First-principles data

[DFT (PBE)] ordered NbSe1.75Te0.25 in P3m1, neutral Te-on-Se antisite (site 2 of 7), supercell of 36 atoms (remark: doubtful): average DOS within approximately ±0.4 eV of the Fermi level = 0.728 states/eV per atom
[PBE+D3(BJ)] Sb4SSeTe4 in Cm: a = 19.48 Å, lattice parameter b = 4.168 Å, c-axis length = 7.216 Å, ρ_calc = 6.335 g cm⁻³, average nearest-neighbor distance ⟨dNN⟩ = 2.899 Å, β angle of the conventional unit cell = 97.14 °
[DFT (PBE)] Al2GaN3 in Cm: computed largest Eg near the Fermi energy = 3.109 eV, computed E_gap (HOMO-LUMO) = 3.109 eV; vs experiment: Al2GaN3 (alloy, P63mc): band gap = 4.87 eV (film, optical transmittance and reflectance)
[HSE06+D3(BJ)] ordered Mg0.5Zn0.5Te in P-4m2, Sb substituting for Te, 6.25% Sb doping: computed largest Eg near the Fermi energy = 1.394 eV, computed E_gap (HOMO-LUMO) = 0.660 eV, net μ_spin per cell = 1 μB, largest local magnetic moment (spin contribution) = 0.276 μB
[DFT (PBEsol)] SiGe7 in Amm2, Ga substituting for Ge (site 4 of 5), 1 in 28: substitutional energy = 0.1 eV
[r2SCAN meta-GGA] In2Ga2PAs3 in R3m, Ge substituting for As (next to 1 Ga and 3 In), 8.33% Ge (remark: doubtful: the moment doesn't fit the electron count, so bands are partly filled on this k-mesh): net μ_spin per cell = 0.558 μB, largest local magnetic moment (spin contribution) = 0.113 μB
[RPBE+SOC] D011 nickel trialuminide, Ga substituting for Al (9-fold site), 8.33% Ga doping: average DOS within approximately ±0.4 eV of the Fermi level = 0.284 states/eV per atom
[MACE-MPA-0+D3(BJ) (machine-learned potential)] GaInO3 in R32, Pb substituting for Ga, site fraction 1/8: substitutional energy = 2.9 eV
[PBE+D3(BJ)] 4H-SnS2 in P63mc, sheet, 3 layers: conduction band minimum below the vacuum level = 5.3 eV; vs experiment: SnS2 (P-3m1): electron affinity = 4.16 eV (single crystal, 300 K, slight surface contamination, possible band bending, XPS and IPES)
[r2SCAN meta-GGA] iridium monosilicide, slab cut parallel to the (100) plane, thickness ~8 Å, Al replacing the outermost Si atoms: E_vac − EF = 4.6 eV
[HSEsol] ordered Sc0.5Al0.5N in R3m, (11-20) facet, slab thickness = 9.7 Å: conduction band minimum below the vacuum level = 1.8 eV
[WC] ordered Hf0.5Ti0.5O2 in C2/m, neutral O vacancy (site 2 of 4), 36-atom supercell, referenced to the pure elements (remark: doubtful: it includes the strain energy of another functional's geometry): E_form = 6.0 eV
[r2SCAN meta-GGA] titanium dioxide in Pnma, (001) facet, slab thickness = 4.5 Å: ionization energy = 6.7 eV; vs experiment: TiO2 (P42/mnm): ionisation energy = 7.36 eV (single crystal, (001) face, photoelectron spectroscopy)
[MACE-MPA-0+D3(BJ) (machine-learned potential)] Cs3BrI2 in Cmmm: average volume per atom = 45 Å3/atom
[HSE06@PBE] NbNaS2 in P6_3/mmc, (10-10) facet, slab thickness = 5.9 Å: computed minimum direct band gap = 0.787 eV
[DFT (PBE)] Hg2Mg3Li3 in P-6m2 (remark: doubtful): average DOS within approximately ±0.4 eV of the Fermi level = 0.337 states/eV per atom
[SevenNet-0 (machine-learned potential)] Ru2YSi2 in I4/mmm, Ca substituting for Y, site fraction 1/5: substitutional energy = 0.8 eV
[r2SCAN meta-GGA] disilicon dinitride oxide in Cmc2_1, neutral N vacancy, supercell of 30 atoms: mean outward relaxation of the nearest neighbours around the defect = -0.075 Å, maximum displacement of a host atom from its unrelaxed position = 0.290 Å
[WC] AlGaAs2 in Cm: computed bandgap = 1.1 eV
[DFT (PBE)] cobalt aluminide in Pmmn: average DOS within approximately ±0.2 eV of the Fermi level = 0.879 states/eV per atom, average band velocity magnitude at EF = 2.101 10⁵ m/s, degree of spin polarisation around EF = -13.91 %, largest local magnetic moment (spin contribution) = 0.145 μB
[DFT (PBEsol)] Ga2S2Te in I4_1md, Sn substituting for Ga, site fraction 1/12: net μ_spin per cell = 1 μB, largest local magnetic moment (spin contribution) = 0.179 μB
[DFT (PBE)] hexagonal tungsten mononitride in P-6m2, (11-20) facet, slab thickness = 10.0 Å: E_vac − EF = 4.5 eV; vs experiment: WN (phase not stated): work function = 5 eV
[r2SCAN+rVV10] ScSbSeTe2, 2D slab: ionization energy = 5.3 eV
[PBE+D3(BJ)] AlIn3Sb2Bi2 in Fmm2: avg. distance from Al to its 12 NNs = 3.402 Å